quartz (SiO2) (P3221, trigonal), -1.2% strain applied along the [0001] axis / PBE+D3 / atomic volume 12.5 A^3/atom [measured: unstrained SiO2 (P3121): volume = 12.62 Å³/atom (diffraction)]